At the WC level, the (11-20) surface of Al3NPAs in P3m1 (7.3 Å film) shows an electron affinity of 4.02 eV.

According to PET-OMat-S (machine-learned potential), a neutral Ge vacancy (V(Ge)) in GeSb₂Se₄ in R3̄m, No. 166 (28-atom supercell, elemental reference states) has a defect formation energy of 0.47 eV.

According to PBEsol, ordered Cd₀.₅Hg₀.₅S(112̄0) surface in P3m1, No. 156 (4.2 Å slab) has an electron affinity of 4.00 eV.

According to PBEsol, orthorhombic nickel monosilicide(0 0 1) surface in Pnma, No. 62 (8.3 Å slab) has an average distance from each atom to its closest neighbor of 2.254 angstrom, a z_max − z_min of the slab's atomic positions of 6.774 angstrom and a minimum atomic pair distance r_min of 2.216 angstrom.

According to PBEsol, tetragonal silicon disulfide in I4̄2d, No. 122 has a volume per atom of 21.7 A^3/atom. As measured, it has a volume of 21.34 Å³/atom (diffraction).

At the r2SCAN+D3(BJ)-ATM level, a neutral Hf vacancy (V(Hf)) in monoclinic hafnium oxide (24-atom cell, O-rich growth conditions) (remark: doubtful: it includes the strain energy of another functional's geometry) shows a defect formation energy of 6.01 eV.

At the PET-MAD-S 1.6+D3(BJ) (machine-learned potential) level, InGa₂Sb₃(1 0 0) surface in Imm2, No. 44 (8.8 Å slab) shows a surface energy σ of 0.63 J/m^2.

According to GLLB-SC, ordered Hf₀.₅Zr₀.₅S₂ in C2/m, No. 12 has a hole effective mass (harmonic mean over directions) of 0.872 m₀.

At the r2SCAN+rVV10 level, Co substituting for Cu (Co(Cu)) (12-fold site) in cuprostibite (dicopper antimonide) (doped at 1 in 16, biaxially strained by -1.5% in the (001) plane) (remark: doubtful: it includes the strain energy of another functional's geometry) shows a ΔE_sub of 0.14 eV.

According to PBE+D3(BJ), a 2D sheet of ZnI₂O₆ in P3, No. 143 (2L) (remark: doubtful) has an E_vac − E_VBM of 5.11 eV.

At the PBE+D3(BJ) level, Al₄TeSe₂S in P3m1, No. 156 shows a lattice parameter a of 3.773 angstrom and a c of 16.28 angstrom.

According to PBE, ordered W₀.₅Mo₀.₅Si₂(1 1 0) surface in P4/mmm, No. 123 (9.0 Å slab) has a N(E) within ~0.2 eV of EF of 0.454 states/eV per atom.

According to PBE, a 2D sheet of paraguanajuatite (bismuth selenide) (3L) (remark: doubtful) has a hole effective mass (harmonic mean over directions) of 1.964 m₀.

According to SCAN, In substituting for Sn (In(Sn)) (site 1 of 5) in ordered Sn₀.₅Ge₀.₅ in Imm2, No. 44 (In doping level: 10%) (remark: doubtful) has a N(E) within ~0.4 eV of EF of 0.155 states/eV per atom.

At the rev-vdW-DF2 level, a 2D sheet of 1T-PtSSe (3L) (remark: doubtful) shows an electron affinity of 5.61 eV.

According to r2SCAN+rVV10, Ge substituting for B (Ge(B)) in calcite-type scandium borate (substituted fraction x = 1/8) has a calculated max. energy gap near EF of 2.677 eV and a calculated energy separation between the highest filled and lowest empty states of 1.064 eV.

At the PBE level, the (010) surface of Cs2ZrPAs in Immm (5.3 Å film) shows a surface energy σ of 0.20 J/m^2.

At the PET-MAD-S 1.6 (machine-learned potential) level, ordered Sn₀.₆₂₅Si₀.₂₅Ge₀.₁₂₅ in I4̄2m, No. 121 shows an aggregate compressional wave velocity VP of 4.074 km s⁻¹, a polycrystalline transverse sound velocity of 2.228 km s⁻¹ and a θD from elastic constants of 239.1 K.

At the PBEsol level, Nb substituting for Mo (Nb(Mo)) in ordered W₀.₅Mo₀.₅O₃ in P4cc, No. 103 (substituted fraction x = 1/4) (remark: doubtful: the cells may differ in a second way, such as a distortion that only some of them made, so their differences needn't come from the stated change) shows a ΔE_sub of -0.57 eV.

At the PBE level, the (001) surface of RuO2 in P42/mnm (9.3 Å film) shows a N(E) within ~0.2 eV of EF of 0.433 states/eV per atom.

According to PBE, Ba₄HfZrSn₂O₁₂ in I4/mmm, No. 139 (remark: doubtful) has a hole effective mass (harmonic mean over directions) of 1.325 m₀.

At the WC level, ordered Hf₀.₅Zr₀.₅O₂(0 1 0) surface in Cmmm, No. 65 (6.9 Å slab) shows a calculated energy band gap of 3.52 eV.

At the PBEsol level, L21 Co₂FeAl(1 1 0) surface (6.0 Å slab) shows a N(E) within ~0.2 eV of EF of 0.815 states/eV per atom, a spin polarization near EF of -41.67 % and a highest spin magnetic moment among all atomic sites of 2.704 Bohr magnetons.

According to RPBE, AgO₄I(1 0 0) surface in I4̄2m, No. 121 (10.4 Å slab) has an electron affinity of 5.96 eV.

According to HSE06@PBE, a 2D sheet of cadmium chloride (CdCl₂) in R3̄m, No. 166 (2L) has an E_vac − E_VBM of 8.91 eV.

At the PBE level, ordered RuGe₀.₅Si₀.₅ in P2₁, No. 4 shows a minimum atomic pair distance r_min of 2.415 angstrom.

At the PBEsol level, L12 Fe₃Ge(1 1 1) surface (6.2 Å slab) shows an average distance from each atom to its closest neighbor of 2.500 angstrom, a z_max − z_min of the slab's atomic positions of 4.532 angstrom and a minimum atomic pair distance r_min of 2.487 angstrom.

At the MACE-MPA-0 (machine-learned potential) level, a neutral O vacancy (site 1 of 4) in Al2SiO5 in Pnnm (32-atom cell, from the pure elements) shows a defect formation energy of 6.38 eV.

According to PET-MAD-S 1.6 (machine-learned potential), P substituting for Si (P(Si)) (site 5 of 5) in Si₅C₃Ge₂ in Cm, No. 8 (substituted fraction x = 1/15) has a ΔE_sub of 0.14 eV.

According to HSE06@PBE, a sheet of MgPbO2 in P4mm (4 layers) (remark: doubtful) has an electron affinity of 2.28 eV.

According to PBEsol, a (100) film of TiSi (about 7 Å thick) has an electron work function of 3.96 eV.

At the PBE+D3(BJ) level, Sn₃PbO₄ in I4mm, No. 107 shows a volume per atom of 18.2 A^3/atom.